{"formula": "Ti5Al", "sg": "Cmmm", "case": "biaxially strained by +1.6% in the (001) plane", "xc": "DFT-r2SCAN", "energy relative to the unstrained cell [meV/atom]": 3.136, "mean in-plane stress, positive in tension [GPa]": 2.162}
{"formula": "Hf4ZrSnN8", "sg": "Amm2", "case": "+1.2% axial strain in the [010] direction", "xc": "MS2", "calculated band gap [eV]": 0.32}
{"formula": "Ti2Ru2CoCuAl2", "sg": "P-4m2", "xc": "DFT-r2SCAN", "lowest optical phonon at the zone centre (negative if imaginary) [cm⁻¹]": 148.4}
{"formula": "MgCdC2O6", "sg": "R-3", "case": "with the lattice vectors of MgFeC2O6", "xc": "DFT-r2SCAN", "shear modulus (Hill average) [GPa]": 63.18, "Young's modulus (Hill average) [GPa]": 169.0, "elastic constant C11 [GPa]": 331.8, "elastic constant C12 [GPa]": 147.9, "elastic constant C13 [GPa]": 130.3}
{"formula": "zircon-type LuVO4", "sg": "I41/amd", "case": "biaxially strained by +1.5% in the (001) plane", "xc": "DFT-r2SCAN", "volume [Å³/atom]": 13.1, "experiment": "unstrained LuVO4 (I41/amd): volume 12.80 Å³/atom (298 K, diffraction)"}
{"formula": "Mg3In2Sn3", "sg": "Immm", "xc": "PET-OMAD-S (machine-learned potential)", "lowest optical phonon at the zone centre (negative if imaginary) [cm⁻¹]": 26.41}
{"formula": "CrAg3", "sg": "Pm-3m", "xc": "TM", "formation energy [eV/atom]": 0.30}
{"formula": "Ag4SeS", "sg": "R-3m", "xc": "DFT-PBEsol", "formation energy [eV/atom]": 0.04}